Simulation summary

| crystal | space group | system | functional | remark | result | experiment |
|---|---|---|---|---|---|---|
| Pt₂TaS₄Te₂ | No. 12 | - | r2SCAN meta-GGA | - | density 7.398 g/cm3; mean distance to the closest neighbouring atom 2.481 angstrom; a 18.68 angstrom; lattice parameter b 3.619 angstrom; unit-cell parameter c 6.396 angstrom; angle β between the conventional lattice vectors a and c 97.65 degrees | - |
| Sn₂RbAgO₃ | No. 166 | - | DFT (PBEsol) | - | heat of formation -1.0 eV per atom | - |
| Ga₃PAsSb | No. 156 | - | HSEsol | - | calculated minimum vertical band gap 0.229 eV | - |
| SrCu2GeS4 | P3221 | +4.5% uniaxial strain along [11-20] | HSEsol | - | calculated minimum vertical band gap 2.287 eV | - |
| Ru₄RhHf₅ | No. 123 | - | MACE-MPA-0 (machine-learned potential) | without LO-TO splitting | maximum zone-center phonon frequency (no LO-TO splitting) 200 cm-1 | - |
| fluorine | No. 87 | at 2 GPa | rev-vdW-DF2 | - | V/N 13 Å^3/atom | - |
| ZnK₂Rb₂P₂ | No. 166 | - | DFT (PBEsol) | - | elastic stiffness coefficient c33 42.85 GPa; elastic stiffness coefficient c44 5.45 GPa; Poisson's ratio from the Hill-averaged bulk and shear moduli 0.284; polycrystalline longitudinal sound velocity 3.340 km s⁻¹; transverse sound velocity vt of the polycrystalline aggregate 1.834 km s⁻¹; ΘD (elastic) 185.7 K | - |
| Zr₇LaSi₈ | No. 8 | - | PET-OMAD-S (machine-learned potential) | without LO-TO splitting | maximum zone-center phonon frequency (no LO-TO splitting) 411 cm-1 | - |
| GaHgTe₂ | No. 140 | - | optB86b-vdW | - | V/N 28 Å^3/atom | - |
| CoFePI | - | 2D sheet | DFT (PBEsol) | doubtful | N(E) within ~0.2 eV of EF 0.611 states/eV per atom | - |
| CuAuPd₆ | No. 123 | +2.4% uniaxial strain along [001], other dimensions held | EAM (force field) | - | strain energy 5.362 meV/atom; uniaxial normal stress (compression negative) 4.733 GPa | - |
| NiRh₂Mo₃ | No. 187 | - | PET-OMat-S (machine-learned potential) | - | elastic stiffness coefficient c44 94.90 GPa; Poisson's ratio from the Hill-averaged bulk and shear moduli 0.379; polycrystalline longitudinal sound velocity 5.365 km s⁻¹; transverse sound velocity vt of the polycrystalline aggregate 2.369 km s⁻¹; ΘD (elastic) 327.5 K | - |
| Rb2CuPo2 | Ibam | - | optB88-vdW | - | heat of formation -0.6 eV per atom | - |
| MgPb₃S₄ | No. 123 | +2% biaxial strain in the (001) plane | optB86b-vdW | - | calculated minimum vertical band gap 0.458 eV | - |
| Ni5Si | C2/m | on the lattice of Cu5Si | WC | - | magnetization M 0.2 μB per atom | - |
| Pb₄MgSSe₄ | No. 87 | +0.5% biaxial strain in the (001) plane | r2SCAN meta-GGA | - | V/N 28 Å^3/atom | - |
| BiIn₂Cu | No. 160 | +2.4% biaxial strain in the (0001) plane | DFT-LDA | - | calculated band gap 0.0 eV | - |
| WSSe | No. 156 | +1.5% biaxial strain in the (0001) plane, other dimensions held | HSE06+D3 | - | calculated band gap 0.8 eV | WSSe (R3m): optical gap = 1.77 eV (film, 1 layer, 295 K, micro-photoluminescence peak) |
| Co₆Ti₄ScMg | No. 139 | - | optB88-vdW | - | N(E) within ~0.4 eV of EF 0.830 states/eV per atom; spin polarization around the Fermi energy 11.80 %; max. atomic spin moment ms 0.569 μB | - |
| Pt₅Mo₃ | No. 123 | - | PET-OMat-S (machine-learned potential) | - | V/N 15 Å^3/atom | - |
| tin dioxide | No. 136 | on the lattice of TiO2 | DFT (PBEsol) | - | softest optical mode frequency at q = 0 (negative if unstable) -176.4 cm-1; average electronic part of the relative permittivity 3.823; orientationally averaged refractive index in the long-wavelength limit 1.955; extraordinary minus ordinary refractive index 0.047 | unstrained SnO2 (P42/mnm): electronic permittivity = 4.1 (approximate value); unstrained SnO2 (cassiterite (rutile), P42/mnm): size of the birefringence = 0.097 (at 589 nm); unstrained SnO2 (rutile, P42/mnm): refractive index = 2.006 |
| FeLaBaSbO₆ | No. 8 | - | DFT (PBEsol) | - | V/N 13 Å^3/atom | - |
| MgGeAs2 | I-42d | +1.2% biaxial strain in the (100) plane | r2SCAN meta-GGA | - | V/N 25 Å^3/atom | - |
| CaPb2O5 | C2/c | - | HSE06 hybrid DFT | - | V/N 16 Å^3/atom | - |